DFT results

crystal & space group & system & experimental value & method & remark & result \\
\hline
orthorhombic MoReS$_8$W$_2$ & Pmm2 & neutral interstitial molybdenum, 24-atom supercell, elemental reference states & - & PET-OMat-S (machine-learned potential) & doubtful: it includes the strain energy of another functional's geometry & E$_{form}$ 2.24 eV \\
monoclinic Al$_2$AsIn$_2$N$_3$ (0 1 0) & Cm & 8.8 Å thick film & - & DFT (PBEsol) & - & ionization potential 5.02 eV \\
Mg3Cd3SeS5 & P31m & - & - & MACE-MPA-0 (machine-learned potential) & - & compression modulus 48 GPa \\
hexagonal boron phosphide & P-6m2 & atomically thin sheet, 2L & - & DFT (r2SCAN) & doubtful & ionization potential 5.37 eV \\
simple cubic silicon & - & - & Si (Fd-3m): volume = 20.02 Å³/atom (298 K, diffraction) & DFT (PBEsol) & - & volume per atom 15.9 Å³ per atom \\
CuAl2 & I4/mmm & Pt substituting for Cu, 1 in 9 & - & PBE+D3(BJ) & - & energy of substitution -1.72 eV \\
hexagonal iron monoantimonide (11-20) & P6$_3$/mmc & 4.0 Å thick film & - & DFT (PBE) & doubtful & net magnetization 1.01 μ_B/atom \\
tetragonal CaISbSr (1 1 0) & P4/mmm & 9.9 Å thick film & - & PBE+D4 & - & γ$_{surf}$ 0.38 J m-2 \\
rhombohedral GePTe$_2$Ti & R3m & atomically thin sheet, 3L & - & PBE+D3(BJ) & - & computed band gap 0.00 eV \\
GeSb$_2$SeTe$_3$ & - & tin at the antimony position (next to 6 Te) in a sheet, 12.5% Sn-doped & - & DFT (r2SCAN) & doubtful & workfunction 4.55 eV \\
monoclinic O$_2$STeZr$_2$ & P2$_1$ & - & - & DFT (r2SCAN) & - & isotropic aggregate V$_P$ 5.524 km s⁻¹; transverse acoustic velocity v$_T$ in polycrystalline form 2.766 km s⁻¹; Θ$_D$ (elastic) 357.9 K \\
hexagonal MoN$_4$Ta$_2$W & P-6m2 & - & - & DFT (PBEsol) & - & N(E) within ~0.4 eV of E$_F$ 0.317 states/eV per atom \\
rhombohedral AlGaO$_3$ & R-3 & neutral gallium monovacancy, 40 atoms/cell & AlGaO3 (alloy, R-3c): band gap = 6.45 eV (film, XPS energy-loss onset) & hybrid DFT (HSE06) & - & computed largest eigenvalue gap in the neighborhood of the Fermi level 4.372 eV; computed electronic gap between occupied and empty levels 0.594 eV; total magnetic moment per cell 3 μB; max. atomic spin moment m$_s$ 0.608 μB \\
orthorhombic MoN$_2$W & Pmm2 & neutral nitrogen monovacancy (next to 4 Mo and 2 W), 32-atom supercell, elemental reference states & - & DFT (PBE) & - & E$_{form}$ -0.18 eV \\
hexagonal MoRu$_3$ (0001) & P6$_3$/mmc & 10.7 Å thick film & - & DFT (LDA) & - & average nearest-neighbor distance 2.568 Å; height difference between the highest and lowest nuclei in the film 8.416 Å; minimum nearest-neighbour distance 2.519 Å \\
HfTi$_3$ & - & (0001)-cut slab, around 9 angstroms thick, outermost hafnium swapped out for zirconium & - & DFT (r2SCAN) & - & workfunction 4.49 eV \\
tetragonal strontium titanate & I4/mcm & - & volume = 11.84 Å³/atom (diffraction) & SevenNet-l3i5+D3(BJ) (machine-learned potential) & - & volume per atom 12.0 Å³ per atom \\
hexagonal In$_2$Na (10-11) & P6/mmm & 8.3 Å thick film & - & DFT (PBE) & - & workfunction 3.25 eV \\
rhombohedral Al$_4$AsP$_2$Sb (11-20) & R3m & 8.1 Å thick film & - & DFT (PBE) & - & computed band gap 0.93 eV \\
hexagonal Ge$_2$Pd$_6$Si & P-6 & - & - & DFT (PBEsol) & - & ρ 10.34 g/cm^3; average nearest-neighbor distance 2.478 Å; lattice parameter a 6.605 Å; c 3.452 Å; mean separation ⟨d⟩ between silicon and its 9 closest neighbors 2.523 Å; mean separation ⟨d⟩ between germanium and its 9 closest neighbors 2.591 Å \\
corundum (alumina) & - & (0001)-oriented surface, 6.5 Å thick film & Al2O3 (R-3c): mean surface energy = 1 J/m² (from equilibrium with liquid nickel, sessile drop) & DFT (LDA) & doubtful: it includes the strain energy of another functional's geometry & γ$_{surf}$ 2.07 J m-2 \\
tetragonal Al$_5$Cu$_2$Nb$_2$Rh$_5$ & P4mm & - & - & optB88-vdW & doubtful: it includes the strain energy of another functional's geometry & ΔH$_f$ -0.67 eV atom⁻¹ \\
triclinic BiSb$_3$SeTe$_5$ & P1 & iodine at the tellurium position (next to 1 Bi and 5 Sb), 1 of 15 replaced & - & DFT (PBEsol) & - & computed electronic gap between occupied and empty levels 0.000 eV \\
orthorhombic PbSSe$_2$Sn$_3$Te & Pmmm & - & - & DFT (PBEsol) & doubtful: the cell and its end members may not have kept one structure & mixing energy relative to Pb$_4$SSe$_2$Te and Sn$_4$SSe$_2$Te in the Pmmm structure -4.173 meV/atom \\